First-principles data

## monoclinic Ba2 La1 Nb1 O6 in C2/m
AM05 results
average volume per atom: 16.0 Å3/atom
experimental value: volume 15.61 Å³/atom (300 K, diffraction)

## rock-salt SnAs in Fm-3m, at 1 GPa
PET-OMAD-S (machine-learned potential) results
average volume per atom: 23.0 Å3/atom

## orthorhombic Ca2 O4 Zr1 in Pbam
r2SCAN+D3(BJ)-ATM results
average volume per atom: 13.1 Å3/atom

## tetragonal Li1 S2 Y1 in I4$_{1}$/amd, +0.8% (001) biaxial strain
r2SCAN results
average volume per atom: 20.8 Å3/atom

## rock-salt AlN
HISS results
average volume per atom: 8.1 Å3/atom
experimental value: AlN (P63mc): volume 10.43 Å³/atom (diffraction)

## orthorhombic Br1 O1 Sc1 in Imma
MACE-MPA-0+D3(BJ) (machine-learned potential) results
average volume per atom: 20.3 Å3/atom
experimental value: Br1 O1 Sc1 (Pmmn): volume 20.36 Å³/atom (293 K, diffraction)

## orthorhombic Cd1 Se4 Te1 Zn4 in Imm2, at 2 GPa
PBEsol results
average volume per atom: 23.7 Å3/atom

## monoclinic C1 Sc1 Y1 in P2/m, under uniaxial strain of +1.6% in the [010] direction
PET-OMat-S (machine-learned potential) results
average volume per atom: 20.6 Å3/atom

## trigonal Ir1 La2 in P$\bar{3}$m1
vdW-DF results
average volume per atom: 35.2 Å3/atom

## monoclinic Al1 Cu1 Se1 Te1 in Cc
r2SCAN results
average volume per atom: 24.4 Å3/atom

## tetragonal Nb2 S1 in P4/nmm
LDA results
average volume per atom: 16.2 Å3/atom

## NiAl in P63/mmc
r2SCAN results
average volume per atom: 13.8 Å3/atom
experimental value: NiAl (Pm-3m): volume 11.96 Å³/atom (diffraction)

## cubic Pd1 Zn1 in P2$_{1}$3
HSE06 results
average volume per atom: 14.6 Å3/atom
experimental value: Pd1 Zn1 (P4/mmm): volume 14.06 Å³/atom (diffraction)

## orthorhombic Ca1 S4 Sr3 in Cmmm
r2SCAN+D3(BJ)+SOC results
average volume per atom: 26.0 Å3/atom

## Sc2ZrN3 in Immm, -0.5% uniaxial strain along [010]
HSE12s results
average volume per atom: 11.4 Å3/atom

## monoclinic Ge1 Si3 in P2/m
LDA results
average volume per atom: 20.3 Å3/atom